First-principles data

compound & space group & case & experiment & theory & remark & result \\
\hline
GeSi3O8 & P2/m & neutral Ge vacancy, 72-atom cell & - & PBE & doubtful: the moment doesn't fit the electron count, so bands are partly filled on this k-mesh & calculated widest gap near the Fermi level 3.501 eV; calculated gap between filled and empty levels 0.000 eV \\
AlB3P2As2 & R3m & - & - & HSE06 & - & calculated widest gap near the Fermi level 0.942 eV; calculated gap between filled and empty levels 0.942 eV \\
GeSb2Se2Te2 & R3m & - & - & PBE & - & calculated widest gap near the Fermi level 0.421 eV; calculated gap between filled and empty levels 0.421 eV \\
HgCd3S3Se & P3m1 & neutral Hg vacancy (V(Hg)), supercell of 32 atoms & - & r²SCAN & - & calculated widest gap near the Fermi level 1.105 eV; calculated gap between filled and empty levels 0.000 eV \\
AlBN2 & P3m1 & Al-site Pb (Pb(Al)), 1 of 9 replaced & - & PBE & - & calculated widest gap near the Fermi level 1.975 eV; calculated gap between filled and empty levels 0.237 eV \\
alpha-Si3N4 & P31c & - & optical gap 5.6 eV (powder, diffuse reflectance edge) & PBE+D3(BJ) & - & calculated widest gap near the Fermi level 4.687 eV; calculated gap between filled and empty levels 4.687 eV \\
glaserite-type K3NaSe2O8 & P-3m1 & Te substituting for Se, 1 in 6 & - & HSEsol & - & calculated widest gap near the Fermi level 5.271 eV; calculated gap between filled and empty levels 5.271 eV \\
Ba4Ta2O9 & P63/m & Nb substituting for Ta, 1 in 4 & - & r²SCAN & - & calculated widest gap near the Fermi level 4.377 eV; calculated gap between filled and empty levels 4.377 eV \\
BC2N & P2221 & - & BC2N (phase not stated): band gap 2.0 eV & PBE & - & calculated widest gap near the Fermi level 2.149 eV; calculated gap between filled and empty levels 2.149 eV \\
Zn2MgO3 & Imm2 & Zn-site Mn (Mn(Zn)), Mn doping level: 25% & Zn2MgO3 (alloy, P63mc): band gap 3.99 eV (film, optical transmission) & HSE06 & - & calculated widest gap near the Fermi level 2.019 eV; calculated gap between filled and empty levels 2.019 eV; net spin moment of the cell 5 μB; largest spin moment on one atom 4.016 μB \\
PtSe2 & - & neutral Pt vacancy (V(Pt)) in a sheet, supercell of 36 atoms & - & revPBE & - & calculated widest gap near the Fermi level 0.441 eV; calculated gap between filled and empty levels 0.441 eV \\
rock-salt MgS & - & - & - & PBE+D3(BJ) & - & calculated widest gap near the Fermi level 2.774 eV; calculated gap between filled and empty levels 2.774 eV \\
Sc3In2AlN6 & Cm & neutral N vacancy (next to 4 In and 2 Sc), 36-atom cell & - & PBE & - & calculated widest gap near the Fermi level 0.840 eV; calculated gap between filled and empty levels 0.000 eV \\
AlIn2N3 & P3m1 & - & - & HSE06 & - & calculated widest gap near the Fermi level 1.365 eV; calculated gap between filled and empty levels 1.365 eV \\
Si & I41/amd & As at a substitutional site (As(Si)), 1-in-32 doping, with -0.8% equibiaxial strain parallel to (001) & undoped Si (diamond cubic, Fd-3m): band gap 1.12 eV (300 K, absorptance spectroscopy with Tauc analysis) & PBEsol & - & calculated widest gap near the Fermi level 0.319 eV; calculated gap between filled and empty levels 0.000 eV \\
ordered Bi2S0.5Se2.5 & - & freestanding sheet & - & PBE0@PBE & - & calculated widest gap near the Fermi level 2.080 eV; calculated gap between filled and empty levels 2.080 eV \\